| crystal | symmetry | case | theory | remark | result | observed |
|---|---|---|---|---|---|---|
| tetragonal Y₄Au₃Zn | P4/mmm | (110) face, 7.5 Å thick | HSE12s | doubtful | density of states within about 0.2 eV of the Fermi energy 0.723 states/eV per atom | - |
| tetragonal LaRhPF | P4/nmm | (100) face, 3.9 Å thick | GGA-PBEsol | - | density of states within about 0.2 eV of the Fermi energy 0.438 states/eV per atom | - |
| Y3Ru2Ni | P4/mmm | - | vdW-DF2 | - | density of states within about 0.2 eV of the Fermi energy 0.383 states/eV per atom | - |
| Pd₂ZnIn₂ | - | slab cut parallel to the (100) plane, thickness ≈ 10 Å, indices referred to the ordered cell, Mg substituted for the outermost In | HSE06 hybrid DFT | - | density of states within about 0.2 eV of the Fermi energy 0.255 states/eV per atom | - |
| orthorhombic AuSn | Pnma | (001) face, 11.1 Å thick | TASK | doubtful | density of states within about 0.2 eV of the Fermi energy 0.444 states/eV per atom | - |
| tetragonal ScNbGe | P4/nmm | (001) face, 7.4 Å thick | AM05 | - | density of states within about 0.2 eV of the Fermi energy 0.897 states/eV per atom | - |
| NiAgCu2In2 | P3m1 | (11-20) surface, 4.4 Å film | r2SCAN meta-GGA | doubtful | density of states within about 0.2 eV of the Fermi energy 0.410 states/eV per atom | - |
| tetragonal YRe₄Si₂ | P4₂/mnm | (001) face, 10.3 Å thick | SG4 | - | density of states within about 0.2 eV of the Fermi energy 0.531 states/eV per atom | - |
| V3Te2 | I4/mmm | sheet, 1 layer | r2SCAN+D3(BJ) | - | density of states within about 0.2 eV of the Fermi energy 0.692 states/eV per atom | - |
| tetragonal Ti₂Mo₂Ru | I4/mmm | (110) face, 4.4 Å thick | rMS-RPBEl | - | density of states within about 0.2 eV of the Fermi energy 1.166 states/eV per atom | - |
| NiAs-type niobium(II) sulfide | - | (112̄0) face, 9.8 Å thick | r2SCAN meta-GGA | - | density of states within about 0.2 eV of the Fermi energy 0.759 states/eV per atom | - |
| V3PdCu | I4mm | (110) surface, 8.5 Å film | r2SCAN meta-GGA | - | density of states within about 0.2 eV of the Fermi energy 0.944 states/eV per atom | - |
| Hf2CoSi2 | C2/m | (010) surface, 5.8 Å film | HSE06 hybrid DFT | - | density of states within about 0.2 eV of the Fermi energy 0.549 states/eV per atom | - |
| HfGaAl | P4/nmm | - | r2SCAN+SOC | - | density of states within about 0.2 eV of the Fermi energy 0.350 states/eV per atom | - |
| tetragonal Y₅InTe₄ | I4/m | (100) face, 9.6 Å thick | HISS | - | density of states within about 0.2 eV of the Fermi energy 0.405 states/eV per atom | - |
| LaAu₂ | - | slab cut parallel to the (110) plane, thickness ~8 Å, Cu replacing the outermost Au atoms | HSE06 hybrid DFT | - | density of states within about 0.2 eV of the Fermi energy 0.652 states/eV per atom | - |
| hexagonal ZrOsAs | P6̄2m | - | r2SCAN meta-GGA | - | density of states within about 0.2 eV of the Fermi energy 0.587 states/eV per atom | - |
| monoclinic TaPt₂S₂Se₄ | Cm | - | HISS | - | density of states within about 0.2 eV of the Fermi energy 0.340 states/eV per atom | - |
| tetragonal RhCu | I4₁/amd | (101) face, 9.9 Å thick | r2SCAN meta-GGA | - | density of states within about 0.2 eV of the Fermi energy 1.306 states/eV per atom | - |
| monoclinic Pd₅Au₂Zn₂ | C2/m | (010) face, 7.9 Å thick | r2SCAN meta-GGA | doubtful | density of states within about 0.2 eV of the Fermi energy 0.364 states/eV per atom | - |
| tetragonal ZrNi₅Al₄ | P4/mmm | (110) face, 6.1 Å thick | HISS | - | density of states within about 0.2 eV of the Fermi energy 0.406 states/eV per atom | - |
| hexagonal ScIrSn | P6̄2m | (101̄0) face, 6.5 Å thick | r2SCAN+D3(BJ) | - | density of states within about 0.2 eV of the Fermi energy 0.624 states/eV per atom | - |
| hexagonal FePt₃ | P6₃/mmc | - | r2SCAN meta-GGA | - | density of states within about 0.2 eV of the Fermi energy 0.601 states/eV per atom; degree of spin polarisation around EF -20.11 %; maximum local spin moment 3.567 μB | FePt3 (Pm-3m): ordered moment = 3.3 μB (for Fe, neutron diffraction) |
| tetragonal Zr₅Ru₄Ni | P4/mmm | - | HSE06 hybrid DFT | - | density of states within about 0.2 eV of the Fermi energy 0.486 states/eV per atom | - |